First-principles data

We ran MACE-MPA-0 (machine-learned potential) on orthorhombic Ni$_3$Cu$_3$Sn$_2$ [Pmm2] and found that its average volume per atom is 14 Å³ per atom. When thiospinel CuTi$_2$S$_4$ (ε$_{biax}$ = +2% in the (001) plane) is calculated with PBE, the energy relative to the unstrained structure is 5.449 meV per atom and the ⟨σ$_∥$⟩ (tension positive) is 2.435 GPa. When cubic Al$_3$InN$_4$ [Pm$\bar{3}$m] (under uniaxial strain of -1% in the [110] direction) is calculated with LDA, the density is 5.582 g/cc, the average nearest-neighbor distance ⟨d$_{NN}$⟩ is 2.101 Å, the shortest bond length from In to its first coordination sphere is 2.101 Å, the maximum first-shell bond length around indium is 2.121 Å and the mean ε$_{trans}$ is 0.202 %. When rhombohedral Zr$_2$CN [R$\bar{3}$m] (+1.5% biaxial strain parallel to (0001), zero out-of-plane strain) is calculated with PET-OMAD-S (machine-learned potential), the energy relative to the unstrained structure is 9.151 meV per atom and the ⟨σ$_∥$⟩ (tension positive) is 7.692 GPa. We ran SevenNet-l3i5 (machine-learned potential) on trigonal LuScGa$_2$O$_6$ [P$\bar{3}$m1] and found that its average volume per atom is 12 Å³ per atom. When wurtzite InN [P63mc] is calculated with PBE (remark: without LO-TO splitting), the ω$_{max}$(Γ) is 538 cm⁻¹. In the lab, InN (F-43m) shows a highest zone-centre phonon of 457 cm⁻¹ (film, Raman scattering). We ran LDA on monoclinic Al$_4$S$_3$Se$_3$ [P2/m] and found that its average volume per atom is 20 Å³ per atom. We ran PBEsol on HfZrTi2Si4 [Pm] (+1% biaxial strain in the (010) plane) and found that its theoretical band gap is 0.0 eV. We ran PBE on orthorhombic HfSnO$_4$ [P2$_1$2$_1$2] (remark: doubtful: the cells may differ in a second way, such as a distortion that only some of them made, so their differences needn't come from the stated change) and found that its theoretical E$_g$^dir is 3.152 eV. When orthorhombic Na$_2$FeO$_4$ [Cmcm] (ε$_{biax}$ = -2.4% in the (001) plane) is calculated with PET-OMat-S (machine-learned potential), the lowest Γ-point phonon frequency excluding acoustic modes (imaginary reported as negative) is 37.41 cm⁻¹. When orthorhombic Te$_3$O$_4$ [Pmmm] is calculated with PBE+D3(BJ) (remark: doubtful), the formation energy per atom is -0.5 eV atom⁻¹. We ran PBEsol on tetragonal KAgO [I4/mmm] and found that its conduction-band effective mass is 0.55 m₀. We ran PBEsol on tetragonal Sr$_2$HfMnO$_6$ [P4/mmm] (Pmmm initial structure) and found that its density is 6.682 g/cc, its average nearest-neighbor distance ⟨d$_{NN}$⟩ is 2.093 Å, its lattice parameter along the a axis is 4.005 Å, its lattice parameter c is 7.820 Å and its shortest Mn nearest-neighbor distance is 1.837 Å. We ran LAK on orthorhombic GaB$_3$N$_2$As$_2$ [Pmm2] (8 GPa) and found that its theoretical band gap is 0.6 eV. When 2H-SiC [P6$_3$mc] (under uniaxial strain of -0.75% in the [11$\bar{2}$0] direction) is calculated with GW (G₀W₀@PBEsol), the theoretical E$_g$^dir is 5.011 eV. Experimentally, unstrained SiC (cubic, F-43m) has a smallest direct gap of 6.0 eV (300 K). When monoclinic Li$_4$Cu$_2$Mn$_3$F$_{18}$ [C2] is calculated with r²SCAN, the magnetic moment is 0.3 μB per atom. We ran MACE-MPA-0 (machine-learned potential) on trigonal Cu$_2$SSe [P3m1] (remark: without LO-TO splitting) and found that its ω$_{max}$(Γ) is 313 cm⁻¹. We ran HSEsol on SbAlNP [P3m1] and found that its theoretical band gap is 0.0 eV. We ran r²SCAN on monoclinic Hf$_3$Zr$_3$N$_4$O$_6$ [Cm] (+0.75% [001]/[100] shear strain) and found that its conduction-band effective mass is 1.16 m₀. When a nanosheet of SnO is calculated with PBE, the conduction band minimum below the vacuum level is 2.0 eV. When 18R-ZnS [R3m] (+1% uniaxial strain along [0001]) is calculated with PBEsol, the harmonic average of the effective mass of holes over crystal directions is 0.413 m₀, the energy relative to the unstrained structure is 0.651 meV per atom and the uniaxial stress (tension positive) is 1.220 GPa. Experiment gives unstrained ZnS (phase not stated) a hole mass of 0.59 m_e. We ran PBE on Fe3CoB2 [Fmm2] (+0.8% uniaxial strain along [010]) and found that its lattice parameter along the a axis is 4.203 Å, its cell length b is 7.142 Å, its lattice parameter c is 7.134 Å, its density is 7.696 g/cc, its average nearest-neighbor distance ⟨d$_{NN}$⟩ is 2.137 Å and its shortest bond length from Co to its first coordination sphere is 2.150 Å. We ran PBE on Ti2CN [R-3m] and found that its mean density of states in a window of roughly ±0.2 eV centred on E$_F$ is 0.337 states/eV per atom and its average v$_F$ is 5.903 10⁵ m/s. When monoclinic CdZnS$_2$ [Cm] is calculated with Stillinger-Weber (force field), the average volume per atom is 22 Å³ per atom.